Computed values

formula; space group; system; functional; remark; result; experimental value
RuCu3Ni5; I-4m2; -; PBEsol; -; "electronic density of states near the Fermi level (within about 0.2 eV) 1.546 states/eV per atom; spin polarisation in the vicinity of the Fermi level -42.95 %; largest atomic spin magnetic moment 1.192 μB"; -
RhSb2; P21/c; +2.4% uniaxial strain along [100]; N12; -; mean atomic volume 21.4 A^3/atom; unstrained RhSb2 (P21/c): volume 21.58 Å³/atom (diffraction)
Co2NiSn; P4/mmm, No. 123; -; HSEsol; -; "electronic density of states near the Fermi level (within about 0.2 eV) 0.309 states/eV per atom; spin polarisation in the vicinity of the Fermi level 0.68 %; largest atomic spin magnetic moment 1.903 μB"; -
Ti5Ni4Al; P4/mmm, No. 123; -; MACE-MPA-0 (machine-learned potential); without LO-TO splitting; maximum zone-center phonon frequency (no LO-TO splitting) 306 cm^-1; -